Computed values

| Crystal | Symmetry | System | measured | Functional | Remark | Result |
|---|---|---|---|---|---|---|
| Zr2Ge (100) | P4/nmm, no. 129 | 9.8 Å film | - | BEEF-vdW | - | density of states within about 0.2 eV of the Fermi level 1.171 states/eV per atom |
| ordered PdIn0.5Ga0.5 (110) | P4/mmm, no. 123 | 6.5 Å film | - | r²SCAN | doubtful | density of states within about 0.2 eV of the Fermi level 0.599 states/eV per atom |
| Ca5Au4Ge | P4/mmm | (110) surface, 10.0 Å film | - | GGA-PBEsol | - | density of states within about 0.2 eV of the Fermi level 0.585 states/eV per atom |
| PdAg4Sn | C2/m | (010) surface, 6.4 Å film | - | GGA-PBEsol | - | density of states within about 0.2 eV of the Fermi level 0.361 states/eV per atom |
| NbCu2 | I4/mmm | (100) surface, 5.4 Å film | - | r2SCAN+SOC | - | density of states within about 0.2 eV of the Fermi level 1.262 states/eV per atom |
| ZrSc3 (110) | P4/mmm, no. 123 | 9.0 Å film | - | HSEsol | - | density of states within about 0.2 eV of the Fermi level 1.240 states/eV per atom |
| ZnCuHf (11-20) | P-6m2, no. 187 | 12.8 Å film | - | TASK | - | density of states within about 0.2 eV of the Fermi level 0.740 states/eV per atom |
| 9R copper (10-11) | - | 10.8 Å film | - | HSE | - | density of states within about 0.2 eV of the Fermi level 0.231 states/eV per atom |
| Sn7Au2Ni4 | - | (001) film, about 8 Å thick (on the ordered crystal's own axes), with In for the outermost Sn | - | HSEsol | - | density of states within about 0.2 eV of the Fermi level 0.461 states/eV per atom |
| Zr2MgN | R3m, no. 160 | - | - | TM | - | density of states within about 0.2 eV of the Fermi level 0.656 states/eV per atom; mean Fermi velocity 3.325 10⁵ m/s |
| Ni2PtW (100) | I-4m2, no. 119 | 7.3 Å film | - | GGA-PBEsol | - | density of states within about 0.2 eV of the Fermi level 0.794 states/eV per atom |
| FeCa4O5 (110) | I4/m, no. 87 | 10.4 Å film | - | GGA-PBEsol | - | density of states within about 0.2 eV of the Fermi level 0.238 states/eV per atom; spin polarisation near the Fermi level -71.29 % |
| Pd8Rh (110) | I4/mmm, no. 139 | 5.8 Å film | - | r²SCAN | doubtful | density of states within about 0.2 eV of the Fermi level 2.080 states/eV per atom |
| Rh4Mo (110) | I4/m, no. 87 | 4.3 Å film | - | HSE | - | density of states within about 0.2 eV of the Fermi level 0.911 states/eV per atom |
| niobium disulphide (NbS2) | P-6m2, no. 187 | sheet, 4 layers | - | r2SCAN+D3(BJ) | - | density of states within about 0.2 eV of the Fermi level 0.903 states/eV per atom |
| Mn2LuGe2 | I4/mmm, no. 139 | - | ordered moment 2.32 μB (polycrystal, for Mn, 2 K, neutron powder diffraction) | HSE | - | density of states within about 0.2 eV of the Fermi level 0.323 states/eV per atom; spin polarisation near the Fermi level -22.84 %; largest spin moment on one atom 3.635 μB |